Simulation summary

PBEsol run on BaH₂ [Pnma, No. 62], +1.2% uniaxial strain along [100] finished: first-shell Ba bond distance (max.) = 2.935 Å, mean transverse strain ε_trans = -0.261 %
LDA run on B₃Ga₄P₇ [Cm, No. 8], +3% uniaxial strain along [001] finished: CBM effective mass = 0.32 m0
CHGNet 0.3.0 (machine-learned potential) run on MnTe [Cmcm, No. 63], +3% biaxial strain in the (001) plane (remark: doubtful) finished: average volume per atom = 23.3 Å3/atom [expt.: unstrained MnTe (P63/mmc): volume = 25.70 Å³/atom (300 K, diffraction)]
RPBE run on ordered Sn₀.₅Si₀.₅C [P3m1, No. 156] finished: hole effective mass m_h* harmonically averaged over directions = 0.483 m0
PBEsol run on 21R-CSi [R3m, No. 160] finished: average volume per atom = 10.3 Å3/atom [expt.: CSi (P3m1): volume = 10.33 Å³/atom (diffraction)]
MACE-MPA-0 (machine-learned potential) run on CrN₂Nb [P3m1, No. 156] finished: ΔH_f = -0.63 eV atom⁻¹
PBEsol run on anatase (O₂Ti), +0.5% biaxial strain in the (110) plane finished: strain energy per atom = 0.296 meV/atom, direction-averaged in-plane stress σ_ip (positive for tension) = 1.050 GPa
revPBE run on ordered LiTa₀.₅Nb₀.₅O₃ [P4/m, No. 83] finished: calculated VBM–CBM gap = 2.09 eV
AM05 run on Zr2TaMoSi4 [Pmm2] (remark: doubtful: it includes the strain energy of another functional's geometry) finished: ΔH_f = -0.47 eV atom⁻¹
r²SCAN run on Ga₄Mn [Im3̄m, No. 229] finished: average volume per atom = 17.3 Å3/atom
PBEsol run on B2 CoFe finished: average volume per atom = 11.1 Å3/atom [expt.: volume = 11.66 Å³/atom (diffraction)]
LDA+U run on O₂SnZn [P4mm, No. 99] finished: hole effective mass m_h* harmonically averaged over directions = 1.160 m0
PBEsol run on Cs2NiO2 [I4/mmm], -1.6% biaxial strain in the (001) plane (remark: doubtful) finished: hole effective mass m_h* harmonically averaged over directions = 2.561 m0
SCAN run on CSiTaW [C2/m, No. 12], +2.4% biaxial strain in the (001) plane, other dimensions held finished: near-Fermi-level density of states (DOS, window half-width ≈ 0.2 eV) = 0.356 states/eV per atom, strain energy per atom = 27.11 meV/atom, direction-averaged in-plane stress σ_ip (positive for tension) = 13.51 GPa
MACE-MPA-0 (machine-learned potential) run on NiAuSn8 [C222] finished: average volume per atom = 24.7 Å3/atom
PET-OMAD-S (machine-learned potential) run on Be₃Se₄Zn [P3m1, No. 156] finished: average volume per atom = 18.3 Å3/atom